| Crystal | Space group | Case | lab value | Functional | Remark | Volume in RPBE [Å³ per atom] | Formation energy in RPBE [eV per atom] |
|---|---|---|---|---|---|---|---|
| WCoP | Pnma, no. 62 | compare: mixture | - | RPBE | - | 12.40 | -0.388 |
| aluminium oxyfluoride (AlOF) | Pmmn, no. 59 | compare: mixture | - | RPBE | - | 12.63 | -3.029 |
| ReO3Br | Cm | compare: mixture | - | RPBE | - | 36.55 | -1.321 |
| SmGaSb$_2$ | C222$_1$, no. 20 | compare: mixture | volume = 25.77 Å³/atom (295 K, diffraction) | RPBE | 4f levels left out | 27.31 | -0.622 |